Calculated properties

At the Tersoff (force field) level, SiGe (space group Pmma) shows a volume of 21.3 Å³ per atom.
According to DFT (PBE), ZrAl8 (space group I4/mmm, No. 139) has a volume of 17.1 Å³ per atom.
At the DFT (PBE) level, V5P4Br4 (space group Cm) (+2% biaxial strain in the (001) plane) shows a volume of 19.5 Å³ per atom.
At the DFT (PBE) level, Mg2InVO6 (space group Cc, No. 9) (+1% (001) biaxial strain) shows a volume of 12.5 Å³ per atom.
According to DFT (PBEsol), Ta3NbO10 (space group Amm2) (-0.8% biaxial strain in the (001) plane) has a volume of 17.1 Å³ per atom.
According to PET-OMAD-S (machine-learned potential), Ag2Bi (space group R-3m, No. 166) has a volume of 21.5 Å³ per atom.
At the DFT (PBE) level, Ni2PBr (space group P-6m2, No. 187) shows a volume of 15.6 Å³ per atom.
At the PET-OMat-S (machine-learned potential) level, Ru2FeV (space group Fm-3m, No. 225) shows a volume of 13.4 Å³ per atom.
According to DFT (PBE), Bi2YAlO6 (space group P4/mmm, No. 123) has a volume of 13.6 Å³ per atom.
According to MACE-MPA-0 (machine-learned potential), HfV3O8 (space group Pmmm, No. 47) (+4.5% (001) biaxial strain) has a volume of 11.8 Å³ per atom.
At the DFT (PBEsol) level, magnesium metaniobate (space group Pbcn, No. 60) shows a volume of 11.3 Å³ per atom. In the lab, it shows a volume of 11.31 Å³/atom (diffraction).
At the DFT (PBE) level, anatase TiO2 (space group I41/amd) shows a volume of 11.7 Å³ per atom. When it is measured, the volume is 11.35 Å³/atom (298 K, diffraction).
According to PET-MAD-S 1.6 (machine-learned potential), TiNbAl6 (space group C2/m, No. 12) (-2.4% (100) biaxial strain) has a volume of 15.1 Å³ per atom.
At the PET-MAD-S 1.6 (machine-learned potential) level, cubic barium dichloride (space group Fm-3m, No. 225) shows a volume of 32.9 Å³ per atom. In the lab, BaCl2 (Fm-3m) shows a volume of 32.95 Å³/atom (diffraction).
According to DFT (PBE), MnRhCd2 (space group Fm-3m, No. 225) (at 4.5 gigapascals) has a volume of 16.5 Å³ per atom.
According to PBE+D3(BJ), WNb2ReS8 (space group P-6m2, No. 187) has a volume of 17.8 Å³ per atom.